{"formula": "K2Ti4O9", "sg": "C2/m", "case": "uniaxially strained by +2.4% along [010], zero transverse strain", "xc": "DD-RSH-CAM", "calculated minimum direct band gap [eV]": 6.650, "experimental value": "unstrained K2Ti4O9 (C2/m): band gap = 3.54 eV (optical absorption edge)"}
{"formula": "Cs2SiF6", "sg": "Fm-3m", "case": "(111) in-plane biaxial strain of +2%, no out-of-plane cell relaxation", "xc": "DFT (PBEsol)", "calculated minimum direct band gap [eV]": 7.003}
{"formula": "SiO2", "sg": "P6322", "case": "-3% uniaxial strain along [1-100], other dimensions held", "xc": "hybrid DFT (HSE06)", "calculated minimum direct band gap [eV]": 7.445, "E_strained − E_unstrained [meV atom⁻¹]": 3.794, "uniaxial stress (tension positive) [GPa]": -2.338, "experimental value": "unstrained SiO2 (P42/mnm): optical gap = 8.75 eV (single crystal, 290 K, optical absorption threshold)"}
{"formula": "Be2ZnSe2Te", "sg": "I-4m2", "xc": "hybrid DFT (HSE06)", "calculated minimum direct band gap [eV]": 3.130}
{"formula": "AsF4", "sg": "P1", "xc": "DD-RSH-CAM", "calculated minimum direct band gap [eV]": 10.16}
{"formula": "C6H8N2O2", "sg": "P2_1/c", "case": "at 1.5 GPa", "xc": "HSE12s", "calculated minimum direct band gap [eV]": 3.285}
{"formula": "Al2O3", "sg": "Pnma", "xc": "DD-RSH-CAM", "calculated minimum direct band gap [eV]": 7.999, "experimental value": "Al2O3 (hR10, R-3c): band gap = 8.7 eV (ceramic, >99% purity)"}
{"formula": "ordered In0.5Ga0.5P0.75As0.25", "sg": "Pm", "xc": "GW (G₀W₀@PBE)", "calculated minimum direct band gap [eV]": 0.865}
{"formula": "SrCl2", "sg": "P63/mmc", "xc": "vdW-DF3-opt2", "calculated minimum direct band gap [eV]": 3.554, "experimental value": "SrCl2 (Fm-3m): band gap = 7.5 eV (Cl K and L2)"}
{"formula": "ScInC3N6", "sg": "Cm", "xc": "hybrid DFT (HSE06)", "calculated minimum direct band gap [eV]": 3.159, "median photon energy of the optical transitions [eV]": 7.496}
{"formula": "ordered Mg1.5Zn0.5PbS2Se", "sg": "P1", "case": "(001)-plane biaxial strain: -0.75%", "xc": "optB88-vdW", "calculated minimum direct band gap [eV]": 2.078}
{"formula": "Cs2HfCl4Br2", "sg": "C2/m", "xc": "hybrid DFT (HSE06)", "calculated minimum direct band gap [eV]": 5.091}